Calculated properties

Task: estimate the PBEsol result for wurtzite-stannite Li2CdGeS4.
Answer: heat of formation -0.86 eV/atom

Q: What does r2SCAN+rVV10 give for zirconium triiodide in No. 59?
A: The heat of formation is -1.11 eV/atom.
In the lab, ZrI3 (phase not stated) shows a formation enthalpy of -397.48 kJ/mol (298 K).

Task: estimate the PBE0 result for barium manganese fluoride in No. 36.
Answer: heat of formation -3.50 eV/atom

Q: What does r2SCAN+D3 give for LiCu3TiS4 in P-43m?
A: The heat of formation is -0.95 eV/atom.

Task: estimate the rev-vdW-DF2 result for CaI2 in P-3m1.
Answer: heat of formation -1.67 eV/atom
When it is measured, the formation enthalpy is -1.847 eV/atom (CdI2 type, 298 K).

Q: What does BLYP give for AuSe in C2/m (remark: it relaxed far from the starting structure)?
A: The heat of formation is -0.23 eV/atom.
When AuSe (C2/m) is measured, the formation enthalpy is -8.36 kJ/mol (with 3–5% of the gold replaced by silver, at 298 K, by solid-state galvanic cells).

Q: What does revPBE give for LBO (LiB3O5) in Pna21 (remark: it relaxed far from the starting structure)?
A: The heat of formation is -2.30 eV/atom.
Measurements on LiB3O5 (Pna21) find a formation enthalpy of -2335.9 kJ/mol (orthorhombic, 298 K).

Task: estimate the vdW-DF2 result for rock-salt hafnium carbide.
Answer: heat of formation -0.85 eV/atom
In the lab, it shows a formation enthalpy of -208 kJ/mol (fcc metal sublattice, 298 K).

Task: estimate the r2SCAN+D4 result for Ru3Sn7 in No. 229.
Answer: heat of formation -0.20 eV/atom

Q: What does r²SCAN give for zinc-blende cadmium sulfide in No. 216?
A: The heat of formation is -0.81 eV/atom.
In the lab, it shows a formation enthalpy of -147.6 kJ/mol, or -0.7651 eV/atom (powder, 298 K, oxide melt drop solution calorimetry).

Task: estimate the r2SCAN+rVV10, corrected for spin-orbit coupling result for cubic boron antimonide.
Answer: heat of formation 0.30 eV/atom

Q: What does optB88-vdW give for MgIn2S4 in Imma?
A: The heat of formation is -0.93 eV/atom.

Task: estimate the revTPSS result for zinc-blende AlP in F-43m.
Answer: heat of formation -0.59 eV/atom
As measured, AlP (F-43m) has a formation enthalpy of -39.8 kcal/mol (298 K).

Q: What does HSE06 give for RbCu2VS4 in No. 40?
A: The heat of formation is -0.95 eV/atom.

Task: estimate the HSE06 result for B1 cesium hydride.
Answer: heat of formation -0.19 eV/atom
In the lab, it shows a formation enthalpy of -54.2 kJ/mol (rock-salt, 298 K).

Task: estimate the revPBE+D3 result for B19 TiPt in Pmma.
Answer: heat of formation -0.96 eV/atom

Q: What does B3LYP give for La4Cu6MnS10 in No. 2?
A: The heat of formation is -1.45 eV/atom.

Task: estimate the HSEsol result for CuAl2-type diiron boride.
Answer: heat of formation -0.20 eV/atom
In experiments on Fe2B (I4/mcm), the formation enthalpy is -71.13 kJ/mol (298 K).

Task: estimate the r2SCAN+rVV10 result for L21 Ni2TiIn.
Answer: heat of formation -0.38 eV/atom
As measured, Ni2TiIn (Fm-3m) has a formation enthalpy of -114 kJ/mol (298 K, direct reaction calorimetry).

Task: estimate the HSE06, corrected for spin-orbit coupling result for defect chalcopyrite HgGa2Se4 in I-4.
Answer: heat of formation -0.63 eV/atom

Q: What does r2SCAN, corrected for spin-orbit coupling give for beta-pyrochlore CsOs2O6?
A: The heat of formation is -1.37 eV/atom.

Task: estimate the OFR2 result for 2H-tin disulfide.
Answer: heat of formation -0.47 eV/atom
When it is measured, the formation enthalpy is -167 kJ/mol (298 K).

Task: estimate the OFR2 result for B20 PtAl.
Answer: heat of formation -1.04 eV/atom
Experiment gives PtAl (P213) a formation enthalpy of -199.9 kJ/mol, or -1.036 eV/atom (quoted from the de Boer and Pretorius compilations).

Q: What does optB86b-vdW give for MnPS3 in C2/m?
A: The heat of formation is -0.43 eV/atom.

Q: What does BLYP give for TlAgSe2 in P-31m?
A: The heat of formation is -0.01 eV/atom.

Q: What does r²SCAN give for calcite-type cadmium carbonate?
A: The heat of formation is -1.51 eV/atom.
In experiments on it, the formation enthalpy is -178.2 kcal/mol (298 K).

Task: estimate the r²SCAN result for Pd2MnSn in No. 225.
Answer: heat of formation -0.53 eV/atom

Task: estimate the r2SCAN+D3 result for Zn2MoO4(TeO3) in P21 (remark: D3 may have made this false).
Answer: heat of formation -1.70 eV/atom

Task: estimate the BEEF-vdW result for CeVO4 in I41/amd.
Answer: heat of formation -3.04 eV/atom

Task: estimate the rVV10 result for trinickel silicide in No. 221.
Answer: heat of formation -0.39 eV/atom
Experimentally, it has a formation enthalpy of -149.1 kJ/mol (298 K).

Q: What does r2SCAN+rVV10 give for tetragonal cerium dicarbide?
A: The heat of formation is -0.31 eV/atom.
Experiment gives it a formation enthalpy of -97.1 kJ/mol (tetragonal, 298 K).

Q: What does r2SCAN+D4 give for MnGa4 in No. 229?
A: The heat of formation is -0.15 eV/atom.